Computed values

Cu2S3SeSiZn (Cm, #8) | r2SCAN | Fröhlich effective mass for holes 0.86 m_e | Frohlich mass (electron) 0.22 m_e
Ba2OS (Pmn21) | r²SCAN+rVV10 and r²SCAN (remark: signs depend on the cell's orientation) | piezoelectric strain tensor component d15 7.1 pC/N | piezoelectric strain tensor component d24 2.9 pC/N | piezoelectric strain tensor component d31 3.2 pC/N | piezoelectric strain tensor component d32 7.9 pC/N | piezoelectric strain tensor component d33 -17.7 pC/N
Ag2BeGeO4 (I-4, #82) | r2SCAN | NLO coefficient d_powder 11.7 pm/V | largest second-harmonic generation d coefficient for all-parallel polarisations 16.0 pm/V | Miller's rule coefficient Δ 0.316 pm/V
F2O6P2Sn (P-3, #147) | r²SCAN and r²SCAN+rVV10 | highest polar longitudinal optical phonon frequency 1248 cm⁻¹
La2OSeF2 (P63/m), at 300 K | r2SCAN | median group velocity of heat-carrying phonons along the direction of highest thermal conductivity 1.7 km/s | median lifetime of phonons carrying heat along the best-conducting direction 8.6 ps
F6MnSn2 (C2/c, #15) | r²SCAN+U+rVV10 | cell volume per atom 16.9 Å³ per atom
BiCrSe3 (P21/m, #11), at a temperature of 600 K | r²SCAN+rVV10 | 50% thermal conductivity accumulation frequency at 100 nm grain size 38 cm⁻¹ | 90% thermal conductivity accumulation frequency at 100 nm grain size 103 cm⁻¹
AgMg2InS4 (I-42m), electrons | r²SCAN+SOC | thermopower at 900 K for a doping level of 1e+18 cm⁻³ -460 uV/K | thermopower at 900 K for a doping level of 1e+19 cm⁻³ -266 uV/K | thermopower at 900 K for a doping level of 1e+20 cm⁻³ -104 uV/K
Ca3S8Sr3Ti (R-3m, #166), at a temperature of 300 K | r²SCAN+rVV10 | cubic-to-harmonic force ratio in percent at classical thermal displacements 18 | percentage of the inverse lifetime of heat-carrying phonons due to four-phonon collisions 5 | Wigner coherence term as a percentage of total κ_L 6
In2O3 (Pnma, #62) | r²SCAN+SOC (remark: The undoped crystal's own electrons and holes change the coefficient by 10 μV/K or more up to 10¹⁸ per cm³ at 600 K and up to 10¹⁹ at 900 K, and the second set's often at heavier doping and lower temperature too. Those values, of which some even have their sign reversed, hang on the gap, and on giving electrons and holes the same relaxation time. r2SCAN usually makes a gap too narrow. HSE06 gives these bands a gap of 1.68 eV) | carrier concentration n = p in the undoped material at 600 K 1.3e+16 per cm³ | carrier concentration n = p in the undoped material at 900 K 5.1e+17 per cm³
ordered ZrSe0.5S1.5 (Pmn21, #31) | r²SCAN+SOC (remark: The undoped crystal's own electrons and holes change the coefficient by 10 μV/K or more up to 10¹⁸ per cm³ at 900 K, and the second set's often at heavier doping and lower temperature too. Those values hang on the gap, and on giving electrons and holes the same relaxation time. r2SCAN usually makes a gap too narrow. HSE06 gives these bands a gap of 1.45 eV) | intrinsic conductivity normalised by the relaxation time τ at 600 K 0.00048 ×10¹⁸ per Ω m s | intrinsic conductivity normalised by the relaxation time τ at 900 K 0.027 ×10¹⁸ per Ω m s
ClFYb (P4/nmm, #129), conduction-band electrons | r²SCAN+SOC (remark: The undoped crystal's own electrons and holes change the coefficient by 10 μV/K or more up to 10¹⁹ per cm³ at 600 K and up to 10²⁰ at 900 K, and the second set's often at heavier doping and lower temperature too. Those values hang on the gap, and on giving electrons and holes the same relaxation time. r2SCAN usually makes a gap too narrow. HSE06 gives these bands a gap of 2.61 eV) | maximum PF/τ at 300 K 4.0 ×10¹⁰ W/(m K² s) | maximum PF/τ at 600 K 13 ×10¹⁰ W/(m K² s) | maximum PF/τ at 900 K 27 ×10¹⁰ W/(m K² s)
behierite (BO4Ta) | r2SCAN | Ta-projected mean phonon frequency 203 cm⁻¹ | B-projected mean phonon frequency 811 cm⁻¹ | O-projected mean phonon frequency 564 cm⁻¹
rock-salt AsIn (Fm-3m, #225) | r2SCAN | avg. on-site spring constant k of In 63 N/m | avg. on-site spring constant k of As 60 N/m
ClHg2P3 (C2/c, #15), at a temperature of 600 K | r2SCAN | κ_L 0.73 W m⁻¹ K⁻¹ | isotopically pure lattice thermal conductivity 0.73 W m⁻¹ K⁻¹ | phonon thermal conductivity for a grain size of 100 nm 0.64 W m⁻¹ K⁻¹ | lattice contribution to the thermal diffusivity 0.40 mm²/s | heat capacity at constant volume (C_v) 1.81 MJ/(m³ K) | C_v-weighted anharmonic phonon linewidth as % of frequency 7.1
CaP2SrZn (Cmc21, #36), hole transport | HSE06+SOC | maximum PF/τ at 300 K 4.4 ×10¹⁰ W/(m K² s) | maximum PF/τ at 600 K 12 ×10¹⁰ W/(m K² s) | maximum PF/τ at 900 K 23 ×10¹⁰ W/(m K² s)
CuPt3O8 (R-3m), at 300 K | r²SCAN+rVV10 (remark: metallic, and in good metals electrons carry most of the heat; the lattice part leaves out scattering by electrons, so may be too high) | intragranular κ_lat along the a axis (grain size 100 nm) 28 W m⁻¹ K⁻¹ | b-axis lattice thermal conductivity of a single 100 nm grain 28 W m⁻¹ K⁻¹ | lattice thermal conductivity along the c axis within a single 100 nm grain 1.9 W m⁻¹ K⁻¹
CrMgS4Y (Imma, #74) | r2SCAN | phonon free energy F_ph(50 K) 42 meV per atom | phonon free energy F_ph(100 K) 39 meV per atom | phonon free energy F_ph(200 K) 26 meV per atom | phonon free energy F_ph(298 K) 3 meV per atom | phonon free energy F_ph(600 K) -109 meV per atom | phonon free energy F_ph(1000 K) -316 meV per atom
Bi2Se3 (P21/m, #11), at a temperature of 300 K | r²SCAN+rVV10 | median group velocity of heat-carrying phonons along the direction of lowest thermal conductivity 0.86 km/s | median τ_ph (heat carriers, lowest-κ direction) 55 ps
Br4InNa (P212121, #19) | r²SCAN+rVV10 | single-axis rms displacement u_rms (Na, 298 K) 0.228 Å | single-axis rms displacement u_rms (In, 298 K) 0.163 Å | single-axis rms displacement u_rms (Br, 298 K) 0.183 Å
Ag2HgSeSiTe3 (Cm, #8) | r²SCAN+rVV10 | phonon free energy F_ph(50 K) 21 meV per atom | phonon free energy F_ph(100 K) 12 meV per atom | phonon free energy F_ph(200 K) -20 meV per atom | phonon free energy F_ph(298 K) -62 meV per atom | phonon free energy F_ph(600 K) -237 meV per atom | phonon free energy F_ph(1000 K) -528 meV per atom
KLa2O6Ta (C2/m, #12) | r2SCAN | single-axis rms displacement u_rms (K, 298 K) 0.111 Å | single-axis rms displacement u_rms (La, 298 K) 0.070 Å | single-axis rms displacement u_rms (Ta, 298 K) 0.064 Å | single-axis rms displacement u_rms (O, 298 K) 0.090 Å
C4H8BNaO4 (C2/c, #15) | r²SCAN and r²SCAN+rVV10 | high-frequency dielectric constant 2.31 | ionic dielectric constant 1.03 | index of refraction (n) 1.52 | optical birefringence 0.092 | below-gap reflectance 0.043 | electronic contribution to the polarizability 11.2 Å³ per formula unit
AsCs2LiO4 (Cmc21, #36), hole transport | r²SCAN+SOC (remark: The holes are so heavy that they may hop rather than move in bands, which the calculation assumes) | maximum PF/τ at 300 K 9.9 ×10¹⁰ W/(m K² s) | maximum PF/τ at 600 K 11 ×10¹⁰ W/(m K² s) | maximum PF/τ at 900 K 11 ×10¹⁰ W/(m K² s)
CsO6PuTe (Imma, #74) | r2SCAN | single-axis rms displacement u_rms (Cs, 298 K) 0.185 Å | single-axis rms displacement u_rms (Pu, 298 K) 0.063 Å | single-axis rms displacement u_rms (Te, 298 K) 0.064 Å | single-axis rms displacement u_rms (O, 298 K) 0.105 Å
Cu2MnF8 (I-42m) | r²SCAN+U | E_hull 117 meV per atom | ρ 4.85 g/cc
B2Li3O6Y (P21/c, #14) | r2SCAN | Fröhlich coupling constant α for electrons 2.61 | E_b (electron polaron) 197 meV | polaron effective mass m*_p (electron) 1.1 m_e | hole Fröhlich coupling constant 6.43 | average LO phonon energy 73 meV
LaN3W (R3c, #161), hole transport | r²SCAN+SOC (remark: The undoped crystal's own electrons and holes change the coefficient by 10 μV/K or more up to 10¹⁸ per cm³ at 900 K, and the second set's often at heavier doping and lower temperature too. Those values hang on the gap, and on giving electrons and holes the same relaxation time. r2SCAN usually makes a gap too narrow. HSE06 gives these bands a gap of 1.91 eV) | thermopower at 300 K for a doping level of 1e+18 cm⁻³ 644 uV/K | thermopower at 300 K for a doping level of 1e+19 cm⁻³ 446 uV/K | thermopower at 300 K for a doping level of 1e+20 cm⁻³ 252 uV/K | thermopower at 300 K for a doping level of 1e+21 cm⁻³ 92 uV/K
K3Ca2UTe6 (C2/m), at 300 K | r²SCAN+rVV10 | intragranular κ_lat along the a axis (grain size 100 nm) 1.7 W m⁻¹ K⁻¹ | b-axis lattice thermal conductivity of a single 100 nm grain 1.4 W m⁻¹ K⁻¹ | lattice thermal conductivity along the c axis within a single 100 nm grain 1.2 W m⁻¹ K⁻¹
BCaO4Y (Pnma, #62) | r2SCAN | √⟨u_a²⟩ of Ca at 298 K 0.075 Å | u_rms(Ca) along b at 298 K 0.081 Å | square root of the c-axis mean-square displacement (MSD) of Ca at 298 K 0.084 Å | √⟨u_a²⟩ of Y at 298 K 0.067 Å | u_rms(Y) along b at 298 K 0.065 Å | square root of the c-axis mean-square displacement (MSD) of Y at 298 K 0.071 Å
Te2SO7 (Pmn21), electrons | r²SCAN+SOC | thermopower at 300 K for a doping level of 1e+18 cm⁻³ -602 uV/K | thermopower at 300 K for a doping level of 1e+19 cm⁻³ -405 uV/K | thermopower at 300 K for a doping level of 1e+20 cm⁻³ -222 uV/K | thermopower at 300 K for a doping level of 1e+21 cm⁻³ -89 uV/K
P3PrZn3 (P63/mmc, #194) | r2SCAN | cell volume per atom 20.2 Å³ per atom [measured: volume 20.11 Å³/atom (diffraction)]